GGA-PBEsol gives 51R-silicon carbide a mean electron effective mass of 0.48 electron masses. When SiC (phase not stated) is measured, the electron mass is 0.6 m_e (mean value).
GGA-PBEsol gives sodium antimonate in Cmcm, orthorhombic a mean electron effective mass of 0.48 electron masses.
GGA-PBEsol predicts that Mg$_{2}$SSe$_{5}$Zn$_{4}$ in P1, triclinic has a mean electron effective mass of 0.13 electron masses.
GGA-PBEsol gives Ca2ScIn3O8 in Cm a mean electron effective mass of 0.34 electron masses.
HSE predicts that NaScSe$_{2}$ in P3m1, trigonal has a mean electron effective mass of 0.97 electron masses.
rev-vdW-DF2 predicts that S$_{2}$Se$_{2}$SnZr in P$\bar{3}$m1, trigonal has a mean electron effective mass of 0.49 electron masses.
r²SCAN gives zinc sulphide in P3m1, trigonal (+1% equibiaxial strain in (10$\bar{1}$0)) a mean electron effective mass of 0.19 electron masses. Experimentally, unstrained ZnS (F-43m) has an electron mass of 0.2 m_e (infrared cyclotron resonance in pulsed fields).
r2SCAN-L predicts that NaK5P2 in P3m1 has a mean electron effective mass of 0.15 electron masses.
r²SCAN predicts that Mg$_{2}$O$_{3}$Pb in Immm, orthorhombic has a mean electron effective mass of 0.31 electron masses.
GGA-PBEsol predicts that BaCaMg4As4 in Cmme (remark: doubtful: the gap is so narrow that the bands may be inverted) has a mean electron effective mass of 0.25 electron masses.
r2SCAN+rVV10 gives C$_{5}$H$_{5}$N$_{3}$Te in P$\bar{1}$, triclinic a mean electron effective mass of 1.24 electron masses.
GGA-PBEsol gives BGa$_{4}$In$_{3}$N$_{8}$ in P3m1, trigonal a mean electron effective mass of 0.10 electron masses.
sX-LDA gives AuGaSe$_{2}$ in Ibam, orthorhombic a mean electron effective mass of 0.16 electron masses.
GGA-PBEsol predicts that Al$_{5}$B$_{2}$N$_{8}$Y in P3m1, trigonal has a mean electron effective mass of 0.58 electron masses.
r2SCAN+rVV10 gives SSeSnZn in P6$_{3}$mc, hexagonal (-0.5% equibiaxial strain in (0001)) a mean electron effective mass of 0.43 electron masses.
GGA-PBEsol predicts that Ca$_{4}$Se$_{5}$Zn in R$\bar{3}$m, rhombohedral has a mean electron effective mass of 0.44 electron masses.
r²SCAN gives a 2D sheet of Ga$_{2}$SSe (remark: doubtful) a mean electron effective mass of 0.46 electron masses.
GAM gives MgCd5Se2Te4 in P3m1 a mean electron effective mass of 0.07 electron masses.
r²SCAN predicts that beta-Zn2P2O7 in C2/m has a mean electron effective mass of 0.43 electron masses.
AM05 gives Mg2MnAs2O8 in P-1 (remark: doubtful) a mean electron effective mass of 0.46 electron masses.
SCAN+rVV10 gives MgCd4S3Se2 in R3m a mean electron effective mass of 0.14 electron masses.
TASK predicts that Br$_{3}$CsIn in R$\bar{3}$, rhombohedral has a mean electron effective mass of 0.26 electron masses.
r²SCAN predicts that Br$_{2}$HTl in I4/mcm, tetragonal (+1.5% [110]/[001] shear strain) has a mean electron effective mass of 0.31 electron masses.
r²SCAN gives Cd$_{7}$MnSeTe$_{7}$ in Pmm2, orthorhombic a mean electron effective mass of 0.09 electron masses.